DFT results

- defect chalcopyrite CdAl2Te4 (I-4), +2% uniaxial strain along [100]: DFT (PBE) average volume per atom 33.9 A^3/atom
- VTiCN (P4/mmm, No. 123): SevenNet-0 (machine-learned potential) average volume per atom 9.6 A^3/atom
- ZnHgSeTe (R3m), -1.5% biaxial strain in the (10-10) plane: Stillinger-Weber (force field) average volume per atom 27.3 A^3/atom
- InAlSe3 (R-3c), at 8 GPa: DFT (PBE) average volume per atom 21.1 A^3/atom
- BiSbSeTe2 (Cm): DFT (PBEsol) average volume per atom 30.9 A^3/atom
- In2GaAl3P6 (P-4m2, No. 115), -1% equibiaxial strain in (110): DFT (PBEsol) average volume per atom 21.7 A^3/atom
- TiS (P63/mmc): r2SCAN meta-GGA average volume per atom 14.8 A^3/atom [expt.: volume = 15.18 Å³/atom (diffraction)]
- Li2SbNbO6 (R-3, No. 148): vdW-DF-C09 average volume per atom 10.7 A^3/atom
- GeSi3O8 (P2/m, No. 10), +3% equibiaxial strain in (001): SevenNet-l3i5 (machine-learned potential) average volume per atom 8.7 A^3/atom
- NaCl-type sodium bromide: DFT (PBEsol) average volume per atom 26.0 A^3/atom [expt.: volume = 26.65 Å³/atom (305 K, diffraction)]
- cubic CsO4Cl (F-43m), +0.5% uniaxial strain along [110]: MACE-MPA-0+D3(BJ) (machine-learned potential) average volume per atom 21.1 A^3/atom [expt.: unstrained CsO4Cl (F-43m): volume = 21.01 Å³/atom (diffraction)]
- CrMn3O8 (C2/m, No. 12), under uniaxial strain of +0.8% in the [001] direction: DFT (PBE) average volume per atom 9.5 A^3/atom
- In2GaP2As (Imm2, No. 44): MACE-MPA-0 (machine-learned potential) average volume per atom 25.6 A^3/atom
- WTi2 (I4/mmm, No. 139): EAM (force field) average volume per atom 17.0 A^3/atom
- MgZnNF (P3m1): SevenNet-0 (machine-learned potential) average volume per atom 14.1 A^3/atom
- rhombohedral Sb2Se3 (R-3m): optB88-vdW average volume per atom 28.4 A^3/atom [expt.: Sb2Se3 (Pnma): volume = 27.09 Å³/atom (diffraction)]